Sn1 Ta1 in P2_13, cubic, (001) face, 8.1 Å thick | HSE03 | density of states N(E) averaged over approximately EF ± 0.2 eV: 0.429 states/eV per atom
Be2Sn2P3As in C2, Si substituting for Sn, 1 in 12 | HSE | a: 12.14 Å | b-axis length: 5.417 Å | c: 5.416 Å | average nearest-neighbor distance at the 4-coordinate dopant site: 2.317 Å | relative change in volume per atom: -1.523 %
Cd2 Hg1 S3 in P3m1, trigonal, (11-20) face, 6.2 Å thick | r²SCAN | ionisation energy: 6.0 eV
Mn5O8 in R-3m | MS-PBEl | density of states N(E) averaged over approximately EF ± 0.4 eV: 0.283 states/eV per atom | spin polarisation near the Fermi level: -35.90 % | largest single-site spin moment (m_max): 3.897 μB [expt.: Mn5O8 (C2/m): ordered moment 2.4 μB (for Mn, 9 K, neutron powder diffraction)]
CaLaPd5P2 in P4/mmm, Y substituting for La, 1 in 4 | r²SCAN | a: 4.207 Å | c: 8.730 Å | average nearest-neighbor distance at the 16-coordinate dopant site: 3.137 Å | relative change in volume per atom: -0.912 %
SnGe5SeTe5 in P1, Sb substituting for Sn, 1 in 4 | PET-MAD-S 1.6 (machine-learned potential) | energy of substitution: 0.8 eV
Cu2 Ge1 Te4 Zn1 in I-4, tetragonal, Sc_Zn center, substitution level 1/4 | r²SCAN | energy of substitution: -1.0 eV
InHBr in C2/m, (001) surface, 13.4 Å film | HSE | ionisation energy: 5.6 eV